{"compound": "SmRh2Si2", "space_group": "I4/mmm", "method": "r2SCAN meta-GGA", "V/N [Å^3/atom]": 16.6}
{"compound": "Sr-Rh-Pd-In compound Sr₂RhPd₃In₄", "space_group": "P4̄m2, #115", "method": "r2SCAN meta-GGA", "imaginary part of the dielectric constant due to interband transitions at 3 eV": 5.9, "imaginary part of the dielectric constant due to interband transitions at 5 eV": 4.5}
{"compound": "hafnium iridium silicide (Hf₂IrSi₂)", "space_group": "Immm, #71", "method": "r2SCAN meta-GGA", "L* value": 74, "CIELAB a*": 2, "b* value": 2, "C*ab": 3}
{"compound": "titanium ruthenium antimonide (Ti₆RuSb₂)", "space_group": "P6̄2m, #189", "method": "r2SCAN meta-GGA", "zz component of the Ru electric-field-gradient tensor in its principal axis system [×10²¹ V/m²]": 17.4, "asymmetry parameter of the electric field gradient at Ru": 0.01, "magnitude of CQ(Ru) [MHz]": 194, "max. NQR freq. (Ru) [MHz]": 58.1, "zz component of the Sb electric-field-gradient tensor in its principal axis system [×10²¹ V/m²]": 5.93, "asymmetry parameter of the electric field gradient at Sb": 0.01}
{"compound": "spinel HgCr₂O₄", "measured": "volume 11.53 Å³/atom (293 K, diffraction)", "method": "r2SCAN+U", "V/N [Å^3/atom]": 11.8}
{"compound": "C₈H₂₀Cl₄N₂Pb", "space_group": "P2₁/c, #14", "method": "r2SCAN + SOC", "valence-band spin splitting [meV]": 0.00, "valence-band spin-splitting constant [eV Å]": 0.00, "spin-orbit-induced spin splitting in the conduction band [meV]": 0.00, "conduction-band spin-splitting constant α [eV Å]": 0.00}
{"compound": "As₂Te₂Se", "space_group": "R3̄m, #166", "method": "r2SCAN+rVV10 shifted to the HSE06 gap", "refractive index for 589 nm light polarised normal to the c axis": 6.25, "nc(589 nm)": 8.29}
{"compound": "Mg-Ga-Al compound Mg₃GaAl", "space_group": "Immm, #71", "method": "r2SCAN meta-GGA", "mean Bader effective charge QB of Mg [e]": 1.28, "mean Bader effective charge QB of Ga [e]": -2.80, "mean Bader effective charge QB of Al [e]": -1.03}
{"compound": "Sc-Ni-Ga compound Sc₂NiGa₈", "space_group": "P4/mmm, #123", "method": "r2SCAN meta-GGA", "mean Bader effective charge QB of Sc [e]": 1.41, "mean Bader effective charge QB of Ni [e]": -0.60, "mean Bader effective charge QB of Ga [e]": -0.28}
{"compound": "NbPdBi", "space_group": "I4/mmm", "method": "r2SCAN meta-GGA", "average atomic basin volume of niobium from Bader analysis [Å3]": 15.7, "average atomic basin volume of palladium from Bader analysis [Å3]": 19.8, "average atomic basin volume of bismuth from Bader analysis [Å3]": 25.6}
{"compound": "CaLaCuTe2Se", "space_group": "Cmcm", "method": "r2SCAN+rVV10", "E_f [eV per atom]": -1.49}
{"compound": "Ti-Fe-Ag compound Ti₃Fe₂Ag", "space_group": "P4/mmm, #123", "method": "r2SCAN meta-GGA", "average atomic basin volume of titanium from Bader analysis [Å3]": 10.7, "average atomic basin volume of iron from Bader analysis [Å3]": 17.1, "average atomic basin volume of silver from Bader analysis [Å3]": 21.7}
{"compound": "Sc₂Ti₂SbAs", "space_group": "I4mm, #107", "method": "r2SCAN meta-GGA", "magnitude of the spin contribution to the titanium magnetic moment in the presence of SOC [μB]": 0.71}
{"compound": "C₁₃H₁₈N₄O₂S", "space_group": "P1̄, #2", "method": "r2SCAN+rVV10", "2p-projected electron count per C site in the occupied bands": 2.7, "band center ε_2p − E_VBM of occupied C states [eV]": -5.19, "1s-projected electron count per H site in the occupied bands": 0.6, "band center ε_1s − E_VBM of occupied H states [eV]": -5.62, "2p-projected electron count per O site in the occupied bands": 4.4, "band center ε_2p − E_VBM of occupied O states [eV]": -4.75}
{"compound": "cesium vanadium chloride (Cs₃VCl₇)", "space_group": "P4/mbm, #127", "method": "r2SCAN+U+rVV10", "m* of holes parallel to the (001) plane [m_0]": 7.1, "effective mass of holes in the c direction [m_0]": 2.8}
{"compound": "Zr-Zn-In compound Zr₆ZnIn", "space_group": "P4/mmm, #123", "method": "r2SCAN meta-GGA", "unscreened free-carrier plasma energy ħω_p [eV]": 3.50, "lowest plasmon excitation energy [eV]": 16.01, "LSPR quality factor −ε′/ε″ (λ = 633 nm)": 0.21, "solar absorptance of an opaque sample [%]": 37, "visible transmittance T_vis at a film thickness of 10 nm [%]": 22, "hyperbolic bandwidth [eV]": 0.00}